Calculated properties

Crystal & Method & Lattice constant a [Å] & Length of lattice vector b [Å] & Cell length c [Å] & experiment \\
\hline
δ-NaAsSe2 & r2SCANh & 5.866 & 24.452 & 11.976 & a = 5.83, b = 24.27, c = 11.82 Å (diffraction, on the paper's own axes) \\